First-principles data

## PtFe5 (Cmmm, No. 65)
HSE06 results
average volume per atom: 13.1 Å³ per atom

## InTaZr2 (P4/mmm, No. 123)
LDA results
average volume per atom: 19.9 Å³ per atom

## CuAuY (I4mm, No. 107)
LDA results
average volume per atom: 18.1 Å³ per atom

## KZrF5 (Immm), -1.5% biaxial strain in the (001) plane
PET-MAD-S 1.6 (machine-learned potential) results
average volume per atom: 19.5 Å³ per atom
measured: unstrained KZrF5 (P-1): volume = 13.64 Å³/atom (293 K, diffraction)

## TiRhPt (Imm2)
MS-PBEl results
average volume per atom: 14.8 Å³ per atom

## Ca4SeTe3 (Cmmm, No. 65)
CAM-B3LYP results
average volume per atom: 31.2 Å³ per atom

## AgZnVSO3 (P1)
PBEsol results
average volume per atom: 16.4 Å³ per atom

## Ti2GeN (P63/mmc)
TM results
average volume per atom: 12.6 Å³ per atom

## ε-SnAg3, (001) in-plane biaxial strain of -2%
HSE06 results
average volume per atom: 18.7 Å³ per atom
measured: unstrained SnAg3 (Pmmn): volume = 18.49 Å³/atom (diffraction)

## Ca2GeO4 (Ama2, No. 40)
vdW-DF-cx results
average volume per atom: 13.3 Å³ per atom
measured: Ca2GeO4 (Pnma): volume = 14.46 Å³/atom (295 K, diffraction)

## Al4N3P (P-43m, No. 215), (001) in-plane biaxial strain of +0.75%
MS0 results
average volume per atom: 12.7 Å³ per atom

## NbNi2PO7 (Cm, No. 8)
r²SCAN+rVV10 results
remark: not the ground state
average volume per atom: 11.6 Å³ per atom

## AlAg2Lu (Fm-3m, No. 225)
HSE06 results
average volume per atom: 19.2 Å³ per atom

## NbSb (P213)
SevenNet-l3i5 (machine-learned potential) results
average volume per atom: 20.5 Å³ per atom

## Bi2La (Pnma, No. 62)
PBEsol results
average volume per atom: 30.8 Å³ per atom

## In2Se5S (P1, No. 1), -1% [001] uniaxial strain
LDA results
average volume per atom: 25.6 Å³ per atom

## SnInO2 (R-3m, No. 166)
SevenNet-0 (machine-learned potential) results
average volume per atom: 16.5 Å³ per atom

## Al2Ga2TeSe5 (Cm, No. 8)
r²SCAN+D3(BJ) results
average volume per atom: 23.9 Å³ per atom

## reidite (ZrSiO4) (I41/a, No. 88), at 5 gigapascals
PET-MAD-S 1.6 (machine-learned potential) results
average volume per atom: 9.6 Å³ per atom
measured: ZrSiO4 (I41/a) at ambient pressure: volume = 9.81 Å³/atom (diffraction)

## Hg7MgSSe7 (P3m1, No. 156)
PBEsol results
remark: doubtful: two programs disagree under PBEsol
average volume per atom: 28.1 Å³ per atom

## In2AuTi (P4/mmm, No. 123), -2.4% [001] uniaxial strain
MS2 results
average volume per atom: 18.6 Å³ per atom

## V6Mo3MnCr2 (Cmmm), +1.2% uniaxial strain along [010]
PBEsol results
average volume per atom: 12.9 Å³ per atom

## SnSr4Te5 (R-3m, No. 166)
PET-MAD-S 1.6 (machine-learned potential) results
average volume per atom: 36.6 Å³ per atom

## Au3Nb (R-3m, No. 166)
HSEsol results
remark: doubtful: it relaxed to a cell whose proportions differ from the given one's by over 8%
average volume per atom: 17.4 Å³ per atom